First-principles data

Calculations on Hf3TiO8 (Pmmm) (at 4.5 GPa) with HSE06 yield a calculated smallest valence-to-conduction band gap at the same k-point of 3.219 eV.
With PBEsol, we obtain for KIBr2 (P63/mmc) a calculated smallest valence-to-conduction band gap at the same k-point of 1.822 eV.
With HSE06, we obtain for cubic Hf3N4 (I-43d, no. 220) (-1.5% biaxial strain in the (110) plane) a calculated smallest valence-to-conduction band gap at the same k-point of 1.901 eV, a strain energy of 7.112 meV atom⁻¹ and an avg. in-plane stress (+ = tension) of -7.295 GPa. When unstrained Hf3N4 (I-43d) is measured, the band gap is 2.05 eV (soft X-ray absorption and emission spectroscopy).
Calculations on strontium calcium palladium oxide (SrCaPd2O6) (Amm2, no. 38) (-1.6% uniaxial strain along [010]) with r2SCAN yield a calculated smallest valence-to-conduction band gap at the same k-point of 0.923 eV.